Calculations on RbHg2ScTe4 [I222] with GGA-PBEsol yield a reciprocal of the direction-averaged inverse hole effective mass of 1.175 m₀, a G_VRH of 5.85 GPa, a Young's modulus E in the Hill approximation of 15.41 GPa, a Poisson's ratio (Hill) of 0.317 and a v_L (polycrystal) of 1.933 km/s.
Calculations on FePtNiCu [I-4m2] with MACE-MPA-0 (machine-learned potential) yield a G_VRH of 81.25 GPa, a Young's modulus E in the Hill approximation of 214.3 GPa, a C11 of 249.6 GPa, a C12 of 157.0 GPa, a C13 of 170.6 GPa and a C33 of 291.1 GPa.
Calculations on Ga3BN3P [Cm] (fixed Al3BN3P cell) with r²SCAN (remark: doubtful: the result may have an error that comes from the set-up or the analysis) yield an average Ga-site bond length (first coordination sphere) of 1.954 angstrom.
Calculations on Al2PbZrO6 [R3] with r2SCAN0 yield an onset energy of strong light absorption (abs. coeff. 10/μm) of 5.760 eV, a spectral reflectance at 589 nm of 12.05 %, a refractive index at a wavelength of 589 nm of 2.063, an extinction coefficient k at 589 nm of 0.000, a refractive index at a wavelength of 193 nm of 2.436 and an extinction coefficient k at 193 nm of 0.261.
With r²SCAN, we obtain for ScAu6Bi [P4/mmm] a D(E) averaged from about 0.2 eV below to about 0.2 eV above E_F of 0.425 states/eV per atom.
With r2SCAN-L, we obtain for Sr4RhAg3 [R-3m] a D(E) averaged from about 0.2 eV below to about 0.2 eV above E_F of 0.549 states/eV per atom.
Calculations on CaCdCu4O6 [Pmm2] (-0.5% biaxial strain in the (001) plane) with GGA-PBEsol yield a calculated energy gap of 0.00 eV.
Calculations on CsAgBr2Cl [I4/mmm] with GGA-PBEsol yield a G_VRH of 12.51 GPa, a Young's modulus E in the Hill approximation of 33.22 GPa, a C11 of 49.62 GPa, a C12 of 36.81 GPa, a C13 of 17.64 GPa and a C33 of 49.45 GPa.
With r²SCAN, we obtain for A15 V3Ir (strained +1.5% in shear between [110] and [001]) an energy difference ΔE with respect to the unstrained lattice of 1.080 meV/atom and a shear stress of 1.692 GPa.
With GGA-PBEsol, we obtain for Rh6PdCu [C2/m] a D(E) averaged from about 0.2 eV below to about 0.2 eV above E_F of 1.341 states/eV per atom.
With HSE, we obtain for ordered Mg0.8Zn0.2S [R3m] (under uniaxial strain of -0.75% in the [11-20] direction) a calculated smallest direct gap of 3.886 eV, an energy difference ΔE with respect to the unstrained lattice of 0.262 meV/atom and a σ_uniaxial (tensile > 0) of -0.497 GPa.
With HSE, we obtain for hafnium(II) oxide [P-62m] (under uniaxial strain of -2% in the [11-20] direction) a calculated smallest direct gap of 0.516 eV, an energy difference ΔE with respect to the unstrained lattice of 5.553 meV/atom and a σ_uniaxial (tensile > 0) of -7.164 GPa.
Calculations on Sn2VSSe5 [P3m1] with sX-LDA yield a maximum local spin moment of 2.160 μ_B.
With PET-OMat-S (machine-learned potential), we obtain for Nb5Ga2C3 [R-3m] a volume of 14.1 Å³ per atom.
With HSE, we obtain for Y3Ru2In [P4/mmm] (uniaxial ε_[100] = +2%, ε_⊥ = 0) a calculated energy gap of 0.00 eV.
Calculations on BeCN2 [I-42d] with BEEF-vdW yield a C33 of 395.6 GPa, a C44 of 44.44 GPa, a Poisson's ratio (Hill) of 0.285, a v_L (polycrystal) of 9.015 km/s, a S-wave velocity of the polycrystalline material of 4.940 km/s and a Θ_D (elastic) of 768.2 K.
With HSE, we obtain for Rb2Te5 [C2/m] a cell parameter a of 11.74 angstrom, a unit cell dimension b of 9.345 angstrom, a lattice constant c of 5.781 angstrom, a crystal density of 4.734 g/cm3, an average distance from each atom to its closest neighbor of 3.080 angstrom and a β (conventional cell) of 116.5 deg. Experiment gives it a = 12.144, b = 9.124, c = 5.75 Å (experimental cell quoted from ICSD 30734, on the paper's own axes).
With PET-MAD-S 1.6 (machine-learned potential), we obtain for Nb5Ge3 [I4/mcm] a volume of 16.8 Å³ per atom.
Calculations on MnFe2MgN [P4/mmm] with GGA-PBEsol yield a total magnetic moment per atom of 0.81 Bohr magnetons per atom.
With r2SCAN+D3(BJ), we obtain for SeO2 [P1] a G_VRH of 13.21 GPa, a Young's modulus E in the Hill approximation of 33.22 GPa and a Poisson's ratio (Hill) of 0.257.
Calculations on WPd [P4/nmm] with GGA-PBEsol yield a ΔH_f of 0.11 eV per atom.
Calculations on CoIr3 [Pm-3m] (biaxially strained by +2.4% in the (001) plane, cell otherwise fixed) with r²SCAN yield an average distance from each atom to its closest neighbor of 2.696 angstrom, a min. Ir–1NN distance of 2.696 angstrom and a distance from iridium to the furthest atom in its first coordination sphere of 2.728 angstrom.
Calculations on IrRhNi2Al4 [R-3m] with PET-OMat-S (machine-learned potential) yield a ΔH_f of -0.80 eV per atom.
Calculations on ZrCu2Sn [P63/mmc] (-2.4% biaxial strain in the (0001) plane) with GGA-PBEsol yield a D(E) averaged from about 0.2 eV below to about 0.2 eV above E_F of 0.203 states/eV per atom, an energy difference ΔE with respect to the unstrained lattice of 17.43 meV/atom and a mean in-plane stress σ_∥ (positive = tensile) of -7.045 GPa.
Calculations on HgSnZnSe3 [P3m1] with WC yield a D(E) averaged from about 0.2 eV below to about 0.2 eV above E_F of 0.215 states/eV per atom.
Calculations on NbS2 [P63mc] with TPSS yield a D(E) averaged from about 0.2 eV below to about 0.2 eV above E_F of 0.612 states/eV per atom.
Calculations on Pb2SiS4 [Ama2] with r²SCAN yield a ΔH_f of -0.74 eV per atom.
Calculations on Mg3Cd2ZnSe6 [P-4m2] with r²SCAN yield a volume of 26.5 Å³ per atom.
Calculations on Fe3Sn2 [R-3m] with mBEEF yield a total magnetic moment per atom of 1.36 Bohr magnetons per atom. Experimentally, it has a net moment of 1.26 μB/atom (roughly, at 5 K, by magnetometry, on a single crystal).
Calculations on Cr3Si-type Nb3Rh with GGA-PBEsol yield a cell parameter a of 5.104 angstrom, a crystal density of 9.534 g/cm3 and an average distance from each atom to its closest neighbor of 2.627 angstrom. Measurements on it find a = 5.115 Å (A15).
Calculations on Ta3Rh5 [Cmmm] (biaxially strained by +2.4% in the (010) plane, cell otherwise fixed) with mBEEF yield a calculated energy gap of 0.00 eV.
Calculations on MoReSe4 [P21/m] with SCAN (remark: doubtful: it includes the strain energy of another functional's geometry) yield a ΔH_f of -0.42 eV per atom.